Calculated properties

DFT-r2SCAN run on hexagonal close-packed Pb, (20-23) slab finished: vacuum work function = 3.90 eV [observed: Pb (Fm-3m): work function 4.25 eV]
DFT-PBE run on Sn2Th (No. 63), (0 2 1) slab finished: vacuum work function = 4.17 eV
DFT-r2SCAN run on NaPdH (I4/mmm), (110) surface finished: vacuum work function = 3.30 eV
r2SCAN+rVV10 run on Pb3In (No. 221), (1 1 0) slab finished: vacuum work function = 3.85 eV
DFT-PBE run on Ni2P (No. 225), (3 3 1) slab, treated as non-magnetic finished: vacuum work function = 4.62 eV
DFT-r2SCAN run on SnRh2Mg (No. 225), (1 1 0) slab finished: vacuum work function = 4.49 eV
DFT-r2SCAN run on ThAcB2C2 (No. 2), (0 2 1) slab finished: vacuum work function = 2.41 eV
r2SCAN+rVV10 run on AlIrBa (No. 129), (0 0 1) slab finished: vacuum work function = 2.39 eV
r2SCAN+rVV10 run on UPd3S4 (No. 223), (2 1 1) slab finished: vacuum work function = 4.97 eV
DFT-r2SCAN run on Zr3Al5Sb2 (Cmmm), (010) surface finished: vacuum work function = 4.26 eV
DFT-PBE run on L10 AuCu (No. 123), (0 0 1) slab finished: vacuum work function = 4.78 eV
DFT-r2SCAN run on MgAu3 (P63/mmc), (0001) surface finished: vacuum work function = 4.68 eV
DFT-r2SCAN run on SrIr2Al2 (P4/nmm), (101) surface finished: vacuum work function = 3.08 eV
DFT-r2SCAN run on Dy3Ag4Ge4 (Immm), (121) surface finished: vacuum work function = 4.17 eV
DFT-PBE run on SrSn (Cmcm), (111) surface finished: vacuum work function = 3.33 eV
DFT-PBE run on PtCs (No. 63), (0 1 0) slab finished: vacuum work function = 1.52 eV